Computed values

* WS₂ (tungsten(IV) sulfide), two-dimensional crystal: r2SCAN computed smallest valence-to-conduction band gap at the same k-point 1.921 eV
* Tl₂TeCl₆ in Fm3̄m, No. 225, -0.75% isotropic strain within the (001) plane: LDA computed smallest valence-to-conduction band gap at the same k-point 2.386 eV
* HfSnS₂Se₂ in P3m1, No. 156, at 4 gigapascals: r2SCAN computed smallest valence-to-conduction band gap at the same k-point 1.530 eV
* In₂Sn₂O₇ in Fd3̄m, No. 227, at 6 gigapascals: PBEsol computed smallest valence-to-conduction band gap at the same k-point 0.606 eV
* GeSi₃ in P3m1, No. 156, uniaxial strain ∥ [0001]: +0.8%: GW (G₀W₀@PBE) computed smallest valence-to-conduction band gap at the same k-point 1.270 eV
* GaAl3N4 in P3m1, +1.6% uniaxial strain along [0001]: PBE0 computed smallest valence-to-conduction band gap at the same k-point 5.429 eV; vs measured: Al0.75Ga0.25N (alloy, wurtzite, P63mc): band gap 5.25 eV (film, 300 K, deep-UV photoluminescence)
* LaYLu2O6 in Pm: HSE06@PBE computed smallest valence-to-conduction band gap at the same k-point 5.312 eV
* HgTe in P3221: LDA computed smallest valence-to-conduction band gap at the same k-point 0.597 eV; vs measured: HgTe (zincblende, F-43m): band gap 0.0 eV (298 K, zero-gap, direct)
* LaYAl₂O₆ in R32, No. 155, +1.2% isotropic strain within the (0001) plane: PBEsol computed smallest valence-to-conduction band gap at the same k-point 4.530 eV
* cubic gallium monoarsenide, +1% isotropic strain within the (001) plane: r2SCAN computed smallest valence-to-conduction band gap at the same k-point 0.780 eV; vs measured: unstrained GaAs (zincblende, F-43m): band gap 1.42 eV (297 K, earlier measurement quoted from literature)
* Pb2ZrHfO6 in Pmm2: HSE06@PBE computed smallest valence-to-conduction band gap at the same k-point 3.718 eV
* Na₃PBr₆ in Fm3̄m, No. 225, at 1 gigapascals: HSE06 computed smallest valence-to-conduction band gap at the same k-point 3.084 eV
* cubic lithium metaniobate: HSE06@PBE computed smallest valence-to-conduction band gap at the same k-point 4.393 eV; vs measured: LiNbO3 (R3c): smallest direct gap 3.8 eV (single crystal, optical absorption)
* Mo₂S₃Se in P3m1, No. 156, uniaxial strain ∥ [0001]: -3%: PBE0@PBE computed smallest valence-to-conduction band gap at the same k-point 2.425 eV
* Cd₂Sc₂InGaO₈ in C2/m, No. 12, -3% isotropic strain within the (010) plane: WC computed smallest valence-to-conduction band gap at the same k-point 1.699 eV
* HfO₂ (hafnium(IV) oxide) in P4₂/nmc, No. 137, +3% isotropic strain within the (001) plane: GW (G₀W₀@LDA) computed smallest valence-to-conduction band gap at the same k-point 6.059 eV; vs measured: unstrained HfO2 (phase not stated): smallest direct gap 5.9 eV
* ZnSnPAs in I212121, +1% biaxial strain in the (001) plane: HSE06@PBE computed smallest valence-to-conduction band gap at the same k-point 0.790 eV
* SiO₂ (silicon(IV) oxide) in P6₂22, No. 180: PBE+D3(BJ) computed smallest valence-to-conduction band gap at the same k-point 5.832 eV; vs measured: SiO2 (P42/mnm): optical gap 8.75 eV (single crystal, 290 K, optical absorption threshold)
* Zn₆SeS₂Te₃ in P31m, No. 157, -1.6% isotropic strain within the (0001) plane: PBE computed smallest valence-to-conduction band gap at the same k-point 0.388 eV
* BN in P-6m2: rev-vdW-DF2 computed smallest valence-to-conduction band gap at the same k-point 4.408 eV; vs measured: BN (hexagonal (layered), P63/mmc): smallest direct gap 6.42 eV (film, 300 K, photocurrent excitation spectroscopy)
* wurtzite GaN in P63mc, +1% uniaxial strain along [11-20], other dimensions held: HSE06@PBE computed smallest valence-to-conduction band gap at the same k-point 2.831 eV; vs measured: unstrained GaN (P63mc): band gap 3.5 eV (bulk)
* Ag₂TaNbO₆ in C2, No. 5: r2SCAN computed smallest valence-to-conduction band gap at the same k-point 1.814 eV
* perovskite-type rubidium niobate in Amm2, No. 38: PBE0 computed smallest valence-to-conduction band gap at the same k-point 5.102 eV
* anatase-type ZrO2 in I41/amd, -1.5% uniaxial strain along [001]: GW (G₀W₀@PBEsol) computed smallest valence-to-conduction band gap at the same k-point 5.921 eV; vs measured: unstrained ZrO2 (monoclinic, P21/c): smallest direct gap 5.3 eV (electron energy loss spectroscopy)
* Cs₄TiSnCl₁₂ in P4/mmm, No. 123, at 2 gigapascals: HSEsol computed smallest valence-to-conduction band gap at the same k-point 3.617 eV
* PbBi₂SnO₆ in R32, No. 155, at 6 gigapascals: mBJ computed smallest valence-to-conduction band gap at the same k-point 1.714 eV
* TiSiO₄ (titanium orthosilicate) in Cmmm, No. 65: LDA computed smallest valence-to-conduction band gap at the same k-point 0.997 eV
* Bi₆Te₅Se in P3m1, No. 156, uniaxial strain ∥ [11̄00]: +2%: PW91 (remark: doubtful: the gap is so narrow that the bands may be crossed or inverted) computed smallest valence-to-conduction band gap at the same k-point 0.095 eV
* GeSiO₄ in P2₁, No. 4, at the lattice parameters of SnSiO₄: PBE computed smallest valence-to-conduction band gap at the same k-point 3.832 eV
* CdZnS₂ in P3m1, No. 156, -3% isotropic strain within the (112̄0) plane: HSE06@PBE computed smallest valence-to-conduction band gap at the same k-point 2.475 eV
* rhombohedral germanium(II) selenide, +2% biaxial strain parallel to (0001), zero out-of-plane strain: PBEsol computed smallest valence-to-conduction band gap at the same k-point 0.353 eV; vs measured: unstrained GeSe (orthorhombic layered, Pnma): smallest direct gap 1.21 eV (300 K, photoreflectance)
* CsKCl₂ in R3̄m, No. 166, -0.5% isotropic strain within the (0001) plane: GW (G₀W₀@PBE) computed smallest valence-to-conduction band gap at the same k-point 7.686 eV